Calculated properties

Experiment gives Ni (Fm-3m) a volume of 10.94 Å³/atom (293 K, diffraction). DFT-PBEsol gives fcc nickel a volume of 10.4 Å³ per atom. DD-r2SCANH gives Na3Mn2BiO6 (C2) (+2.25% biaxial strain in the (001) plane) a calculated bandgap of 2.55 eV. rev-vdW-DF2 predicts that Ti₂S₂SeTe (Cm, #8) has an average DOS within approximately ±0.2 eV of the Fermi level of 0.350 states/eV per atom. DFT-r2SCAN gives In₂Ga₃P₅ (Imm2, #44) (+1.6% equibiaxial strain in (100), other strain components zero) a m_e* of 0.09 m0. PET-MAD-S 1.6 (machine-learned potential) gives In₂AlBAs₄ (Amm2, #38) a θ_D^el of 312.6 K. DFT-r2SCAN gives TiAlO₃ (Pnma, #62) (uniaxial strain ∥ [010]: -1.5%) a cell parameter a of 5.223 Å, a length of lattice vector b of 6.994 Å, a length of lattice vector c of 4.867 Å, a crystallographic density D_x of 4.589 g/cm³, an avg. NN distance r_NN of 1.911 Å and a min. Ti–1NN distance of 2.042 Å. DFT-PBEsol predicts that Mg₂Sc₂Co (I4/mmm, #139) has a ν_VRH of 0.318, a longitudinal sound velocity v_l (polycrystalline) of 5.101 km/s, a speed of sound (shear waves, polycrystal) of 2.635 km/s and a θ_D^el of 326.5 K. DFT (LDA) predicts that LiMnAu2 (Fm-3m) (spins parallel) has a maximum atom-resolved spin moment of 3.750 μB. DFT-PBEsol predicts that Lu6Zn4CdSi (Cmmm) has a volume of 20.5 Å³ per atom. As measured, unstrained Ba3In2O6 (I4/mmm) has a = 4.187, c = 21.704 Å (diffraction). DFT-r2SCAN gives Ba₃In₂O₆ (I4/mmm, #139) (biaxially strained by -2.4% in the (001) plane) a cell parameter a of 4.106 Å, a length of lattice vector c of 22.06 Å, a crystallographic density D_x of 6.585 g/cm³, an avg. NN distance r_NN of 2.250 Å, a min. O–1NN distance of 2.099 Å and a longest O–X distance (X = first-shell neighbor) of 2.103 Å. PET-MAD-S 1.6 (machine-learned potential) predicts that HgZn₃Se₄ (I-42m, #121) has a volume of 24.3 Å³ per atom. MACE-MPA-0 (machine-learned potential) gives PuZn₂ (Fd-3m, #227) a longitudinal sound velocity v_l (polycrystalline) of 3.298 km/s, a speed of sound (shear waves, polycrystal) of 1.742 km/s and a θ_D^el of 216.9 K. TM predicts that WTiV₂O₈ (Cm, #8) has an average DOS within approximately ±0.4 eV of the Fermi level of 0.303 states/eV per atom, a spin polarization near E_F of 54.94 % and a maximum atom-resolved spin moment of 1.801 μB. DFT-PBEsol gives NbWZr₂S₈ (P3m1, #156) (pressure: 1 GPa) an average DOS within approximately ±0.4 eV of the Fermi level of 0.360 states/eV per atom. DFT (LDA) gives PbMn2Cl6 (P-31m) (+2% uniaxial strain along [0001], other dimensions held) a maximum atom-resolved spin moment of 4.260 μB, a MAE (positive for easy axis) of -0.051 meV per atom, a magnetocrystalline anisotropy energy per unit volume (positive values favor an easy axis) of -0.322 MJ/m³ and an orbital moment of the most magnetic element of 0.009 μB. HISS gives Cd₂FeHgTe₄ (Pmm2, #25) a magnetic moment of 0.00 μ_B/atom. In experiments on WB2 (P63/mmc), the bulk modulus is 349 GPa (powder, ultrasonic). DFT-PBEsol predicts that tungsten diboride (R-3m, #166) has a K_0 of 324 GPa. MS0 predicts that Mn₂Ag₅Ga (P2/m, #10) has a magnetic moment of 0.00 μ_B/atom. DFT-r2SCAN predicts that La₂Cu₂AlGa₅ (Amm2, #38) ([001] axis strained by +2.4%, remaining dimensions unchanged) has an average DOS within approximately ±0.2 eV of the Fermi level of 0.330 states/eV per atom, a strain energy of 4.716 meV per atom and a uniaxial stress (tension positive) of 3.095 GPa. DFT-HSE06 predicts that NbWAgCu (Pmm2) has a calculated bandgap of 0.00 eV. r2SCAN+D4 predicts that Cu₂Sb₂O₂SSe (P4mm, #99) has a reciprocal of the direction-averaged inverse hole effective mass of 0.384 m0. rev-vdW-DF2 gives Mo₂O₂ICl₇ (P1, #1) (pressure: 0.5 GPa) a volume of 23.3 Å³ per atom. SOGGA11-X gives AtIBr₂ (Cmc2₁, #36) (pressure: 2 GPa) a calculated minimum direct energy gap of 2.431 eV. PBEsol+D3(BJ) predicts that Hg4S2SeTe (P-4m2) has a calculated bandgap of 0.00 eV. DFT-r2SCAN predicts that W₂TiO₆ (P-6m2, #187) (remark: doubtful: it includes the strain energy of another functional's geometry) has an E_form of -2.25 eV per atom. DFT-r2SCAN predicts that TiNiZn5 (P4/mmm) has a volume of 14.5 Å³ per atom. HSE03 predicts that O3-NaCoO2 (R-3m) (-0.5% uniaxial strain along [1-100]) has a calculated bandgap of 3.73 eV. r2SCANh predicts that Pb₅S₂SeTe₂ (I4mm, #107) (biaxially strained by +1% in the (110) plane) has a calculated bandgap of 1.31 eV. HSE06+D3 predicts that C3H5N9 (P-1) (at 3 GPa) has a longest H–X distance (X = first-shell neighbor) of 1.089 Å and a ΔV/V_0 of -13.12 %. DFT-PBEsol predicts that Sr₂HfSe₄ (P2₁/m, #11) (at the lattice parameters of Ba₂HfSe₄) has a m_e* of 0.69 m0. DFT-r2SCAN gives NbMo₂O₆ (P4₂/mnm, #136) a cell parameter a of 4.902 Å, a length of lattice vector c of 8.539 Å, a crystallographic density D_x of 6.163 g/cm³, an avg. NN distance r_NN of 1.978 Å, a min. O–1NN distance of 1.938 Å and a longest O–X distance (X = first-shell neighbor) of 2.116 Å. DFT-r2SCAN gives Zn₂GeAs₃ (Cm, #8) a crystallographic density D_x of 5.314 g/cm³, an avg. NN distance r_NN of 2.429 Å, a cell parameter a of 6.981 Å, a length of lattice vector b of 12.06 Å, a length of lattice vector c of 3.778 Å and an angle between the a and c axes of the conventional cell of 122.7 °.